Within HSE06, GaAg₅Zr in P4/mmm, no. 123 is found to have a volume per atom of 19.4 Å³/atom.
Within r²SCAN, GaZnRhIr in F4̄3m, no. 216 (under biaxial strain of +1.5% in the (110) plane) is found to have a volume per atom of 13.7 Å³/atom.
Within r²SCAN, LiHg2TlSe2S2 in C2 (remark: without LO-TO splitting) is found to have a highest phonon wavenumber at q = 0 (without LO–TO splitting) of 373 cm^-1.
Within r²SCAN+rVV10, GaInCu₂Se₂Te₂ in C2, no. 5 (under biaxial strain of -1.5% in the (001) plane) is found to have a volume per atom of 25.1 Å³/atom.
As measured, Zr3N4 (cubic Th3P4 type, I-43d) has a band gap of 1.6 eV (direct; spectroscopy combined with theory, soft X-ray spectroscopy). Within GLLB-SC, Zr₃N₄ in Fd3̄m, no. 227 is found to have a calculated E_gap of 2.04 eV.
Within r²SCAN, Na2LaInTe4 in P2/m is found to have a lowest optical-branch frequency at the BZ center (negative for an imaginary mode) of 24.10 cm^-1.
Within HSE06, CuIr2 in P-3m1 is found to have a calculated E_gap of 0.00 eV.
Within vdW-DF-cx, HgTiHf in P4/nmm, no. 129 is found to have a D(E) averaged from about 0.2 eV below to about 0.2 eV above EF of 1.071 states/eV per atom.
Within r²SCAN, ordered CdSe₀.₁₂₅Te₀.₈₇₅ in P4̄m2, no. 115 (remark: without LO-TO splitting) is found to have a highest phonon wavenumber at q = 0 (without LO–TO splitting) of 166 cm^-1.
Within r²SCAN, ordered BaS₀.₂Se₀.₈ in Immm, no. 71 (+2.4% axial strain in the [010] direction) is found to have a volume per atom of 36.6 Å³/atom.
ordered BCl₀.₅Br₂.₅ in Pm, no. 6 was studied in vdW-DF (remark: without LO-TO splitting), where its highest phonon wavenumber at q = 0 (without LO–TO splitting) equals 842 cm^-1.
Experimentally, Cu3SbSe4 (I-42m) has a volume of 22.59 Å³/atom (diffraction). Within r²SCAN+SOC, permingeatite (Cu₃SbSe₄) is found to have a volume per atom of 22.6 Å³/atom.
BiCu₄In₄Sb₃ in P4̄3m, no. 215 was studied in HSE06 (remark: without LO-TO splitting), where its highest phonon wavenumber at q = 0 (without LO–TO splitting) equals 150 cm^-1.
AuKRbAs in Ama2, no. 40 (at 6 GPa) was studied in r²SCAN+D4, where its calculated E_gap equals 1.13 eV.
Within LDA, As₅P₃ in P1, no. 1 (remark: doubtful: it relaxed to a cell whose proportions differ from the given one's by over 8%) is found to have a volume per atom of 19.8 Å³/atom.
Ga₂Al₂YSr in Imm2, no. 44 was studied in r²SCAN, where its volume per atom equals 21.1 Å³/atom.
Mg₄Co₂Fe in I4/mmm, no. 139 (lattice parameters set to FeCo₂Al₄ values) was studied in PBEsol+SOC, where its magnetization M equals 0.33 μB/atom.
SnGeSeTe in R3m, no. 160 (under biaxial strain of +3% in the (0001) plane) was studied in HISS, where its calculated E_gap equals 0.82 eV.
Within GGA-PBEsol, NaPtPS2O2 in Ima2 is found to have a volume per atom of 22.0 Å³/atom.
Within PET-OMAD-S (machine-learned potential), Pb₅Si₃ in Amm2, no. 38 (remark: without LO-TO splitting) is found to have a highest phonon wavenumber at q = 0 (without LO–TO splitting) of 439 cm^-1.
In the lab, Ga0.4Al0.6N (alloy, P63mc) shows a band gap of 5.0 eV (film, 10 K, band-edge photoluminescence peak). ordered Ga₀.₄Al₀.₆N in Imm2, no. 44 was studied in DD-r²SCANH, where its calculated E_gap equals 4.84 eV.
InZnAsS in R3m, no. 160 was studied in HSE06, where its calculated Eg^dir equals 0.906 eV.
Within SevenNet-0 (machine-learned potential), Pd₉VTa₂ in P3̄m1, no. 164 is found to have a B0 of 184 GPa.
Sc₄SnS₇ in P3̄m1, no. 164 was studied in r²SCAN+rVV10, where its average electron effective mass equals 2.33 m_0.